How well do first-principles methods describe Ba5Nd8Mn4O21 (I4/m)?

Volume
- expt.: 15.57 Å³/atom (diffraction)
- calculated, r2SCAN+U: 15.83 Å³/atom